AM05 run on MgAu2Zn (Immm) finished: density of states within about 0.4 eV of the Fermi energy = 0.242 states/eV per atom
r²SCAN run on ordered Sn₀.₅Si₃Ge₂.₅C (P1), P-on-Ge substitution (PGe) (site 1 of 5), 1 of 10 replaced finished: density of states within about 0.4 eV of the Fermi energy = 0.134 states/eV per atom
AM05 run on Au₇AgIn₂Sn₂ (C2/m), Al-on-Sn substitution (AlSn), 1 of 4 replaced (remark: doubtful) finished: density of states within about 0.4 eV of the Fermi energy = 0.379 states/eV per atom
r2SCAN+SOC run on Ag₂Cu (C2/m) finished: density of states within about 0.4 eV of the Fermi energy = 0.281 states/eV per atom
HSE06 run on ordered Hf₀.₅Zr₀.₅Zn₂ (F-43m), neutral Zn antisite on the Zr site (ZnZr), 24-atom simulation cell finished: density of states within about 0.4 eV of the Fermi energy = 0.584 states/eV per atom
r2SCAN+SOC run on Ti7BiGa4N4 (P-3m1), far pair finished: density of states within about 0.4 eV of the Fermi energy = 0.441 states/eV per atom, pair binding energy (negative = bound) = 0.093 eV
N12 run on Ta₅WMo₆ (Immm) finished: density of states within about 0.4 eV of the Fermi energy = 0.646 states/eV per atom
HSEsol run on La4IrPdTe2 (P2/m), neutral Pd-on-Te antisite (site 2 of 2), 32-atom cell finished: density of states within about 0.4 eV of the Fermi energy = 0.506 states/eV per atom
HISS run on Y₂Zr₂N₃ (P-1) finished: density of states within about 0.4 eV of the Fermi energy = 0.294 states/eV per atom
LDA run on WPt₂Si₃ (Pmc2₁) finished: density of states within about 0.4 eV of the Fermi energy = 0.218 states/eV per atom
optPBE-vdW run on NbC (P63/mmc), Ta substituting for Nb (site 1 of 2), 1 in 24 finished: density of states within about 0.4 eV of the Fermi energy = 0.391 states/eV per atom
HSE12 run on K2NiF4-type distrontium ruthenate, Ca-on-Ru substitution (CaRu), 1 of 5 replaced (remark: doubtful: the average over energy may be far from the value at the Fermi level itself, and can even change the other way) finished: density of states within about 0.4 eV of the Fermi energy = 0.184 states/eV per atom
r2SCAN+SOC run on TaRhNi₂ (Amm2) finished: density of states within about 0.4 eV of the Fermi energy = 0.457 states/eV per atom
HSE06 run on γ-molybdenum monocarbide (P-6m2), Ca-on-Mo substitution (CaMo), 1 of 18 replaced finished: density of states within about 0.4 eV of the Fermi energy = 0.266 states/eV per atom
HISS run on MoCuAl₂ (P4/mmm), neutral Mo antisite on the Cu site (MoCu), 32-atom simulation cell finished: density of states within about 0.4 eV of the Fermi energy = 0.226 states/eV per atom, spin polarisation of the electronic states near the Fermi level = 1.43 %, largest local spin magnetic moment μ_spin = 1.267 μB
LDA run on Rh₅PtAl₆ (C2/m) finished: density of states within about 0.4 eV of the Fermi energy = 0.339 states/eV per atom
GGA-PBEsol run on Mn₂Se₃ (R-3) finished: density of states within about 0.4 eV of the Fermi energy = 0.705 states/eV per atom, spin polarisation of the electronic states near the Fermi level = -20.62 %, largest local spin magnetic moment μ_spin = 2.777 μB
GGA-PBEsol run on Heusler Co₂MnGa (Fm-3m), Re-on-Ga substitution (ReGa), x_Re = 12.5% finished: density of states within about 0.4 eV of the Fermi energy = 0.589 states/eV per atom, net spin magnetisation per cell = 36.01 μB, largest local spin magnetic moment μ_spin = 2.881 μB
LDA run on TaRuRh₂ (P4/mmm), Pt-on-Ru substitution (PtRu), 1 of 8 replaced finished: density of states within about 0.4 eV of the Fermi energy = 0.744 states/eV per atom
r²SCAN run on L21 Co₂FeAl finished: density of states within about 0.4 eV of the Fermi energy = 0.371 states/eV per atom, spin polarisation of the electronic states near the Fermi level = 1.24 %, largest local spin magnetic moment μ_spin = 2.947 μB [experiment: CoFe0.5Al0.5 (Pm-3m): ordered moment 2.68 μB (film, 10 nm, for Fe, 300 K, XMCD sum rules)]
SG4 run on quadruple perovskite LaRu₄Cu₃O₁₂, F-on-O substitution (FO), 1 of 24 replaced finished: density of states within about 0.4 eV of the Fermi energy = 0.787 states/eV per atom
optB88-vdW run on Mg₅YPt (Cmcm) finished: density of states within about 0.4 eV of the Fermi energy = 0.462 states/eV per atom
vdW-DF-cx run on TaNi₆Zn (P-6m2), neutral Ni monovacancy (VNi) (site 1 of 2), 24-atom simulation cell (remark: doubtful: the average over energy may be far from the value at the Fermi level itself, and can even change the other way) finished: density of states within about 0.4 eV of the Fermi energy = 0.761 states/eV per atom
MS-B86bl run on LaYAg₂ (Fm-3m), Pt-on-Ag substitution (PtAg), 1 of 16 replaced finished: density of states within about 0.4 eV of the Fermi energy = 0.816 states/eV per atom